Computed values

crystal  symmetry  case  expt.  functional  remark  result
orthorhombic In4Te3S  Cmmm, no. 65  +1.6% (001) biaxial strain  -  PET-MAD-S 1.6 (machine-learned potential)  -  average volume per atom 32.2 Å³/atom
orthorhombic FeNiSi2  Pmn2_1, no. 31  -4.5% (001) biaxial strain  -  GGA-PBEsol  -  average volume per atom 11.0 Å³/atom
NiAl7  Cmmm  -3% uniaxial strain along [100], other dimensions held  -  GGA-PBE  -  N(E) within ~0.2 eV of EF 0.395 states/eV per atom; strain energy 7.856 meV/atom; stress along the uniaxial loading direction (positive for tension) -5.123 GPa
rhombohedral CaCdSn2O6  R3, no. 146  -  -  GGA-PBE  -  lattice parameter a 5.555 Å; lattice parameter c 15.45 Å; crystallographic density Dx 5.863 g/cm3; average nearest-neighbor distance 2.123 Å
cubic NbTe2  Pa-3, no. 205  -  -  optB86b-vdW  doubtful: it includes the strain energy of another functional's geometry  formation energy from the elements -0.05 eV/atom
rhombohedral Y2PbTiO6  R32, no. 155  -  -  optB88-vdW  -  lowest q = 0 optical phonon frequency ν_opt (minus sign if imaginary) -282.0 1/cm
SrMg2Bi2  P-3m1  -  -  PET-OMat-S (machine-learned potential)  -  average volume per atom 32.9 Å³/atom
orthorhombic CoPdGe2  Pmn2_1, no. 31  -1.5% strain applied along the [100] axis  -  GGA-PBEsol  -  N(E) within ~0.2 eV of EF 0.378 states/eV per atom; strain energy 0.588 meV/atom; stress along the uniaxial loading direction (positive for tension) -0.853 GPa
tetragonal NaTiO3  P4mm, no. 99  -  -  GGA-PBEsol  -  N(E) within ~0.2 eV of EF 0.580 states/eV per atom
hexagonal YFe5  P6/mmm, no. 191  -2% (0001) biaxial strain  -  PW91  -  N(E) within ~0.2 eV of EF 0.858 states/eV per atom; DOS spin polarization near EF 2.57 %; highest spin moment of any atom 1.938 Bohr magnetons
PtAgCuNi  Pmmm  -  -  GGA-PBE  -  formation energy from the elements 0.02 eV/atom
tetragonal InBAs2  P-4m2, no. 115  -  -  PET-OMAD-S (machine-learned potential)  -  GH 37.72 GPa; isotropic Young's modulus in the Voigt–Reuss–Hill (VRH) scheme 97.76 GPa; C11 116.7 GPa; C12 54.11 GPa; C13 59.42 GPa; C33 143.5 GPa
monoclinic HfTaMoC3  C2/c, no. 15  -  -  vdW-DF-cx  -  N(E) within ~0.4 eV of EF 0.389 states/eV per atom; energy relative to the ordered Imm2 structure 0.733 meV/atom
C  Fd-3m  -  volume = 5.67 Å³/atom (293 K, diffraction)  SCAN  -  average volume per atom 5.6 Å³/atom
rhombohedral LiAlSn2O6  R3, no. 146  -  -  GGA-PBEsol  -  calculated band gap 2.49 eV
cubic PdSi  F-43m, no. 216  -  PdSi (Pnma): volume = 14.65 Å³/atom (diffraction)  GGA-PBE  -  average volume per atom 20.3 Å³/atom